First-principles data

- HfZrIn [P4/nmm]: r2SCAN+SOC average volume per atom 23.1 A^3/atom
- Ni4Zn3Al [I4/mmm]: HSE03 average volume per atom 11.8 A^3/atom
- Sc2S [P-3m1], uniaxially strained by +2.4% along [1-100]: DFT-r2SCAN average volume per atom 21.0 A^3/atom
- CaLi2SiSTe3 [Cm]: AM05 average volume per atom 25.9 A^3/atom
- K2NiF4-type Ca2SiO4, (100) in-plane biaxial strain of +1%: DFT-HSE06 average volume per atom 10.7 A^3/atom; vs measured: unstrained Ca2SiO4 (P21/c): volume = 12.36 Å³/atom (diffraction)
- SrNi2Cu3 [P6/mmm]: DFT-r2SCAN average volume per atom 14.8 A^3/atom
- CdGa4P4Se [R3m]: DFT-HSE06 average volume per atom 21.8 A^3/atom
- fluorite ZrO2: MS-PBEl average volume per atom 11.1 A^3/atom; vs measured: volume = 11.34 Å³/atom (diffraction)